DFT results

1. Zr3CN2 [I4/mmm]: r2SCAN net magnetic moment μ 0.00 μ_B/atom
2. CaV2O6 [C2/m]: r2SCAN+rVV10 volumetric mass density 3.26 g/cm^3, formation energy with respect to competing phases -4 meV per atom, crystal binding energy relative to isolated atoms 6.08 eV/atom
3. Li24(PO3)(PO4)7 [Cm]: r2SCAN+rVV10 V/N 9.6 Å^3/atom
4. CsAg3Se2 [C2/m]: r2SCAN+rVV10, averaged at 300 K avg. mh* 0.67 m0
5. TlFeSe2 [Fdd2]: r2SCAN+rVV10, averaged at 300 K avg. mh* 0.81 m0
6. Pd2Cu3Cd4In [P4/mmm]: a learned potential, at 300 K with vibrations, on a structure that the potential relaxed and DFT didn't volume at 300 K from a machine-learned potential including vibrational effects 16.33 Å^3/atom
7. monoclinic Ga2S3 [Cc]: r2SCAN hydrostatic charge constant (dh) 3.6 pC/N, maximum shear-mode piezoelectric charge coefficient 6.9 pC/N, maximum thickness-shear mode (TSM) coupling k² 1.5 %
8. Chevrel phase NaMo6S8: PBEsol formation energy -0.85 eV/atom
9. Si2ClF3 [Cm]: the Bethe-Salpeter equation (on r2SCAN's bands) lowest singlet exciton binding energy from the Bethe–Salpeter equation 1.448 eV, energy of the first bright exciton relative to the lowest singlet exciton 0.000 meV, total oscillator strength of the lowest bright exciton 3.64 per nm³, exciton singlet–triplet splitting 326.4 meV
10. K2Al2Sb2O7 [R-3m]: r2SCAN, from the elastic constants longitudinal sound velocity vl (polycrystalline average) 4.78 km/s, polycrystalline shear wave velocity vs 2.53 km/s, elastic Debye temperature 297 K
11. CuAlP4 [P43]: HSE06 calculated energy gap 1.60 eV
12. AcAl2Si2 [P-3m1]: r2SCAN V/N 23.0 Å^3/atom
13. α-MnS [Fm-3m], transition: Néel: r2SCAN linear response, mean field molecular-field Néel point from a linear-response calculation 255 K
14. Li5Cu2Ge2 [P-3m1]: r2SCAN+rVV10 volumetric mass density 4.25 g/cm^3, formation energy with respect to competing phases 62 meV per atom, crystal binding energy relative to isolated atoms 2.97 eV/atom, DOS at EF 0.21 per eV per atom
15. LiBePdBr5 [Pm]: HSE06 calculated Eg^dir 2.45 eV
16. orthorhombic CaSiN2: r2SCAN (remark: without LO-TO splitting) highest-frequency Γ mode without LO–TO splitting 1025 cm^-1
17. Cs2Sn2O3 [Pmmn]: LDA calculated Eg^dir 1.00 eV
18. KReO4 [I41/a], gap: HSE06, wavelength: 589, thickness: 500: r2SCAN with independent particles and HSE06's gap polarization-dependent absorption edge shift 0.03 eV, absorption coefficient at 589 nm 0.00 per μm, IPA optical dielectric constant 3.35, Abbe number (νd) 31.4
19. CaMg2As2 [P-3m1]: r2SCAN+rVV10 calculated energy gap 1.63 eV
20. Mn2SeS [P4/nmm]: r2SCAN electron effective mass m* 1.51 m0
21. Mo3Ir [Pm-3n]: r2SCAN net magnetic moment μ 0.00 μ_B/atom
22. LuCu2Se2I [R3m]: a calculation of effective masses (r2SCAN on HSE06's structure, without spin-orbit coupling) mh* along the lightest direction 0.686 m0, highest hole effective mass in any crystal direction 2.281 m0, VB1–VB2 splitting at the VBM 0.00 eV
23. K2HfF6 [C2/c]: r2SCAN formation energy -3.71 eV/atom
24. PbBr2 [Fm-3m]: optB86b-vdW V/N 32.9 Å^3/atom; vs measured: PbBr2 (Pnma): volume = 30.32 Å³/atom (diffraction)